Ir<sub>2</sub>Ni<sub>4</sub>Al<sub>2</sub>C (space group P4/mmm) by GGA-PBEsol -> N(E) within ~0.4 eV of E<sub>F</sub> 0.398 states/eV per atom
ordered K0.5Na0.5CdBi (space group P-3m1, #164) by BEEF-vdW -> N(E) within ~0.4 eV of E<sub>F</sub> 0.120 states/eV per atom
CrMnAs2 (space group Pmn21) by r²SCAN (remark: doubtful: it includes the strain energy of another functional's geometry) -> formation energy from the elements -0.21 eV per atom
SrPt<sub>3</sub>C (space group P4mm) by GGA-PBEsol -> C<sub>33</sub> 252.0 GPa, C<sub>44</sub> 49.01 GPa, ω<sub>max</sub>(Γ) of the simulation cell 566.0 1/cm, ν (Hill average) 0.348, isotropic aggregate V<sub>P</sub> 4.117 km/s, polycrystalline transverse sound velocity 1.988 km/s
Ca<sub>2</sub>Cu<sub>2</sub>BiSb (space group P-4m2), 1 + 1 superlattice by PET-OMAD-S (machine-learned potential) -> bulk modulus 57 GPa
Mg2PN3 (space group Cmc21) by HSE -> direction-averaged hole mass m<sub>h</sub> (harmonic mean) 1.092 m0
TlAlPAs (space group Pmm2) by r²SCAN -> formation energy from the elements -0.24 eV per atom
Sc<sub>3</sub>Bi<sub>2</sub>Te (space group P-3m1) by PET-OMAD-S (machine-learned potential) -> average volume per atom 25.5 Å^3/atom
La<sub>2</sub>ZnCdSi<sub>2</sub> (space group Imm2), 1 + 1 superlattice by TASK -> N(E) within ~0.4 eV of E<sub>F</sub> 0.489 states/eV per atom
YBiO<sub>4</sub> (space group C2/c) by HSE -> direction-averaged hole mass m<sub>h</sub> (harmonic mean) 3.835 m0
Zr<sub>4</sub>Co<sub>4</sub>NiPd (space group Pmmn), 2 + 2 superlattice by EAM (force field) -> bulk modulus 153 GPa
ZrNbMo<sub>2</sub>SiGe (space group P2<sub>1</sub>), 2 + 2 superlattice by PET-MAD-S 1.6 (machine-learned potential) -> Voigt–Reuss–Hill shear modulus 95.41 GPa, VRH Young's modulus 240.2 GPa, ν (Hill average) 0.259, isotropic aggregate V<sub>P</sub> 6.058 km/s, polycrystalline transverse sound velocity 3.456 km/s, Debye temperature Θ<sub>D</sub> from the average sound velocity 449.0 K
YbPdPtPb (space group P4/mmm), 2 + 2 superlattice by MACE-MPA-0 (machine-learned potential) -> formation energy from the elements -0.53 eV per atom
BaCaAg<sub>4</sub>Ge<sub>4</sub> (space group P4/nmm), 2 + 2 superlattice by GGA-PBEsol -> formation energy from the elements -0.35 eV per atom
TaTiNb4Mo6 (space group Cmmm), 1 + 1 superlattice by PET-OMat-S (machine-learned potential) -> average volume per atom 16.7 Å^3/atom
tetragonal Cd-Pb-Zr compound CdPbZr6 (space group P4/nmm), (2+2) SL by GGA-PBEsol -> average volume per atom 21.7 Å^3/atom
In2SeS (space group P4/mmm), 1 + 1 superlattice by RPA@r2SCAN -> formation energy from the elements -0.52 eV per atom
Ti2CdAu (space group Pmm2), 3 + 3 superlattice by r²SCAN -> theoretical density 9.524 g/cm³, average distance from each atom to its closest neighbor 2.782 Å, a 3.282 Å, unit cell dimension b 10.17 Å, unit-cell edge length c 6.351 Å, average distance between Au and its 14 nearest neighbours 3.021 Å
BST50 (BaSrTi<sub>2</sub>O<sub>6</sub>) (space group Pmm2), 2 + 2 superlattice by DFT-LDA (remark: doubtful) -> direction-averaged hole mass m<sub>h</sub> (harmonic mean) 1.233 m0
C49-titanium disilicide by r²SCAN -> average volume per atom 14.2 Å^3/atom [expt.: TiSi2 (Fddd): volume 14.14 Å³/atom (diffraction)]
chalcopyrite MgSiSb<sub>2</sub> by HSE -> formation energy from the elements -0.12 eV per atom
SnGeTe<sub>2</sub>, two-dimensional crystal, two layers, turned 180°, Sn over Ge by GGA-PBEsol (remark: doubtful) -> workfunction 4.79 eV
hafnium germanate (HfGeO<sub>4</sub>) (space group I4<sub>1</sub>/a) by r²SCAN -> electron effective mass 0.78 m0
Mo<sub>2</sub>RhCo (space group Pmmn) by r²SCAN -> average volume per atom 13.6 Å^3/atom
Zr<sub>2</sub>PdAuGa<sub>2</sub> (space group P-3m1), 2 + 2 superlattice by r²SCAN -> Debye temperature Θ<sub>D</sub> from the average sound velocity 308.5 K
PbCu<sub>2</sub>O<sub>3</sub> (space group Pmmn) by HSE (remark: doubtful: it relaxed to a cell whose proportions differ from the given one's by over 8%) -> calculated band gap 0.00 eV
CsAg2BrCl2 (space group Cmcm) by SevenNet-l3i5 (machine-learned potential) -> formation energy from the elements -0.99 eV per atom
Sr<sub>2</sub>MnZnO<sub>2</sub>SeS (space group P3m1), 2 + 2 superlattice by HSE -> calculated band gap 2.04 eV
Ba<sub>2</sub>Au<sub>2</sub>GaSn (space group Pmc2<sub>1</sub>), 1 + 1 superlattice by HSE -> calculated band gap 0.00 eV
Sr<sub>2</sub>Pt<sub>6</sub>BC (space group P4mm), 1 + 1 superlattice by GGA-PBEsol -> bulk modulus 169 GPa
Hf<sub>4</sub>Co<sub>2</sub>NiPd (space group Pmm2), 1 + 1 superlattice by r²SCAN -> N(E) within ~0.4 eV of E<sub>F</sub> 0.695 states/eV per atom
wurtzite gallium phosphide by r²SCAN -> theoretical density 4.133 g/cm³, average distance from each atom to its closest neighbor 2.357 Å, a 3.840 Å, unit-cell edge length c 6.336 Å, average distance between Ga and its 4 nearest neighbours 2.360 Å [expt.: GaP (F-43m): density 4.1 g/cm³; GaP (P63mc): a = 3.842, c = 6.335 Å (nanostructure, synchrotron X-ray diffraction)]